Q: What does r²SCAN+rVV10 give for HfZrPtSe6 (#156) ((0001)-plane biaxial strain: +0.5%) (remark: without LO-TO splitting)?
A: The top zone-centre optical mode is 264 cm⁻¹.

Task: estimate the MACE-MPA-0 (machine-learned potential) result for AuIn2 (#225) ((110)-plane biaxial strain: -0.5%) (remark: without LO-TO splitting).
Answer: top zone-centre optical mode 110 cm⁻¹

Q: What does MACE-MPA-0 (machine-learned potential) give for Hg7S2Se2Te3 (C2/m) (remark: without LO-TO splitting)?
A: The top zone-centre optical mode is 170 cm⁻¹.

Q: What does PBEsol give for HfPtNiSi2 (#119) (remark: without LO-TO splitting)?
A: The top zone-centre optical mode is 553 cm⁻¹.

Q: What does PET-MAD-S 1.6 (machine-learned potential) give for Mg3BN3 (#123) (at 12 gigapascals) (remark: without LO-TO splitting)?
A: The top zone-centre optical mode is 1842 cm⁻¹.

Task: estimate the r2SCAN result for In3Ga2P2Sb3 (#160) (under uniaxial strain of +1% in the [0001] direction) (remark: without LO-TO splitting).
Answer: top zone-centre optical mode 315 cm⁻¹

Task: estimate the r2SCAN result for Co3Ge (#221) (remark: doubtful; without LO-TO splitting).
Answer: top zone-centre optical mode 266 cm⁻¹

Q: What does PBEsol give for Nb4N5 (#87) (remark: without LO-TO splitting)?
A: The top zone-centre optical mode is 669 cm⁻¹.

Q: What does PBEsol give for In3AlAs2Sb2 (#25) (remark: without LO-TO splitting)?
A: The top zone-centre optical mode is 316 cm⁻¹.

Q: What does optPBE-vdW give for MgWO4 (#63) (remark: without LO-TO splitting)?
A: The top zone-centre optical mode is 952 cm⁻¹.
In the lab, MgWO4 (P2/c) shows a highest zone-centre phonon of 917 cm⁻¹ (Raman spectroscopy).

Q: What does PBEsol give for Cu2HgSiS2Se2 (#42) (remark: without LO-TO splitting)?
A: The top zone-centre optical mode is 457 cm⁻¹.

Task: estimate the PET-MAD-S 1.6+D3(BJ) (machine-learned potential) result for Be4Mg3Se2Te5 (R3m) (remark: without LO-TO splitting).
Answer: top zone-centre optical mode 525 cm⁻¹

Q: What does PBEsol give for LaZnPO (R-3m) (remark: without LO-TO splitting)?
A: The top zone-centre optical mode is 412 cm⁻¹.

Task: estimate the r2SCAN result for Nb6Pt3CuNi2 (#12) (at 10 gigapascals) (remark: without LO-TO splitting).
Answer: top zone-centre optical mode 288 cm⁻¹

Task: estimate the r2SCAN result for Al3Ga2Sb2As3 (#8) ((001)-plane biaxial strain: -1%) (remark: without LO-TO splitting).
Answer: top zone-centre optical mode 361 cm⁻¹

Task: estimate the r2SCAN result for Y2IrSi (Amm2) (-1% uniaxial strain along [001]) (remark: without LO-TO splitting).
Answer: top zone-centre optical mode 327 cm⁻¹